Q: What does SCAN+rVV10 give for ordered Ta0.25Nb0.75Mo (Pmmm, no. 47) (+1.6% strain applied along the [010] axis)?
A: The volume is 16.5 Å³ per atom.

Task: estimate the r2SCAN result for W8Hg (I4/mmm, no. 139) (+1.2% strain applied along the [001] axis).
Answer: volume 16.4 Å³ per atom

Task: estimate the PBEsol+D3(BJ) result for Ba2CaSeO6 (Fm-3m, no. 225).
Answer: volume 13.4 Å³ per atom

Q: What does HISS give for CdPbSSe (P3m1, no. 156)?
A: The volume is 31.2 Å³ per atom.

Task: estimate the PET-OMat-S (machine-learned potential) result for InGaY4N6 (Cm).
Answer: volume 16.1 Å³ per atom

Task: estimate the r2SCAN result for La3LuS4 (Cmmm, no. 65).
Answer: volume 24.0 Å³ per atom

Task: estimate the r2SCAN result for BaZrN2 (P4/nmm, no. 129) (under 4 GPa pressure).
Answer: volume 17.6 Å³ per atom

Experiment gives Si (Fd-3m) a volume of 20.02 Å³/atom (298 K, diffraction).
Q: What does SCAN give for hexagonal diamond Si (P63/mmc, no. 194)?
A: The volume is 20.1 Å³ per atom.